Within r2SCAN, Cu₄Sc₃Si₂B₂ (space group Immm, no. 71) is found to have a ΔE_f of -0.5 eV atom⁻¹.
B6As (space group R-3m) was studied in r2SCAN+rVV10, where its theoretical minimum direct band gap equals 2.95 eV. Experimentally, B6As (R-3m) has a smallest direct gap of 3.46 eV (film, room-temperature spectroscopic ellipsometry).
NaAsF₆ (space group Fm3̄m, no. 225) was studied in r2SCAN, where its theoretical density equals 2.74 g cm⁻³, its formation energy ΔE_cp relative to the most competing phases equals 10 meV/atom and its E_coh per atom equals 3.73 eV atom⁻¹.
Within r2SCAN+rVV10, RbCsO (space group Pmmn, no. 59) is found to have a volume per atom of 29 Å^3/atom.
Within r2SCAN+U, VSbO₃ (space group Pnma, no. 62) is found to have a net magnetization of 0.4 Bohr magnetons per atom.
Within HSE06, IrTeI (space group P3m1, no. 156) is found to have a theoretical VBM–CBM gap of 1.5 eV.
CuYSe₂ (space group P3m1, no. 156) was studied in HSE06, where its net magnetization equals 0.0 Bohr magnetons per atom.
Within PBE, AuY (space group Pnma, no. 62) is found to have a volume per atom of 24 Å^3/atom. As measured, AuY (Pm-3m) has a volume of 22.54 Å³/atom (diffraction).
Al₆Hg₃S₁₁ (space group P1, no. 1) was studied in r2SCAN, where its theoretical VBM–CBM gap equals 2.0 eV.
Within r2SCAN+rVV10, EuICl (space group Pnma, no. 62) is found to have a ΔE_f of -2.4 eV atom⁻¹.
PtRh₃Ni₄ (space group P4̄m2, no. 115) was studied in PBE, where its theoretical density equals 12.01 g cm⁻³, its formation energy ΔE_cp relative to the most competing phases equals 33 meV/atom, its E_coh per atom equals 5.22 eV atom⁻¹ and its density of states at the Fermi energy equals 1.77 per eV per atom.
Within PBE, Rb3BO3 (space group P-1) is found to have a volume per atom of 22 Å^3/atom.
Within r2SCAN+rVV10, Cs2CuHg2O4 (space group P-1) is found to have a theoretical minimum direct band gap of 1.60 eV.
Within r2SCAN, Cu₂RuH₆ (space group Fm3̄m, no. 225) is found to have a volume per atom of 7 Å^3/atom.
InAgAt₄ (space group I4̄, no. 82) was studied in HSE06, where its volume per atom equals 50 Å^3/atom.
Within r2SCAN+D4, N3S4Br (space group P21/m) is found to have a volume per atom of 22 Å^3/atom.
Within r2SCAN+U, NaMnFeF7 (space group Cc) is found to have a ΔE_f of -2.8 eV atom⁻¹.
Nb₂SrBa₃O₉ (space group P321, no. 150) was studied in r2SCAN, where its theoretical minimum direct band gap equals 3.64 eV.
Ti₂LaBaO₆ (space group Fm3̄m, no. 225) was studied in PBE, where its ΔE_f equals -3.2 eV atom⁻¹.
Na3MoRh2As3 (space group P21/m) was studied in r2SCAN, where its ΔE_f equals -0.5 eV atom⁻¹.
Within HSE06, KAsSeS (space group P1, no. 1) is found to have a theoretical minimum direct band gap of 1.99 eV.
Sc2Ni2AsP (space group Pmn21) was studied in r2SCAN, where its theoretical density equals 5.98 g cm⁻³, its formation energy ΔE_cp relative to the most competing phases equals 3 meV/atom, its E_coh per atom equals 5.12 eV atom⁻¹ and its density of states at the Fermi energy equals 0.05 per eV per atom.
Sn₂PtCdO₆ (space group Cmmm, no. 65) was studied in HSE06, where its net magnetization equals 0.0 Bohr magnetons per atom.
Ge₂Te₃ (space group F222, no. 22) was studied in HSE06, where its theoretical minimum direct band gap equals 1.55 eV.
Within r2SCAN+rVV10, VMg₂BiO₆ (space group Cmcm, no. 63) is found to have a net magnetization of 0.0 Bohr magnetons per atom.
CdTe (gap: HSE06, wavelength: 589, thickness: 500) was studied in r2SCAN+rVV10 with independent particles and HSE06's gap, at long wavelengths, where its n(0) (IPA) equals 2.68 and its zero-frequency birefringence at the independent-particle level equals 0.000. Experiment gives CdTe (F-43m) a refractive index of 2.67 (infrared).
Within r2SCAN+U, Mn₂MgO₄ (space group I4₁/amd, no. 141) is found to have a largest atom-resolved magnetic moment of 3.33 Bohr magnetons, a spontaneous magnetization of 0.00 T and a min(E_non-FM) − E_FM of -46 meV per magnetic atom. In experiments on Mn2MgO4 (phase not stated), the saturation moment per atom is 0.029 μB (4.2 K, approximate).
Within PBE, AuGdBaTe₃ (space group Cmcm, no. 63) is found to have a ΔE_f of -1.3 eV atom⁻¹.
Within r2SCAN, NbRbF₃ (space group Pm3̄m, no. 221) is found to have a ΔE_f of -2.6 eV atom⁻¹.
Co₂YP₂ (space group I4/mmm, no. 139) was studied in r2SCAN, where its theoretical density equals 6.50 g cm⁻³, its E_coh per atom equals 5.10 eV atom⁻¹ and its density of states at the Fermi energy equals 0.396 per eV per atom.
NbI₂Cl₂ (space group Immm, no. 71) was studied in HSE06, where its theoretical minimum direct band gap equals 1.88 eV.
Within r2SCAN, Ta₂AsTe₂ (space group R3m, no. 160) is found to have a theoretical density of 9.58 g cm⁻³, a formation energy ΔE_cp relative to the most competing phases of 30 meV/atom, an E_coh per atom of 5.14 eV atom⁻¹ and a density of states at the Fermi energy of 0.50 per eV per atom.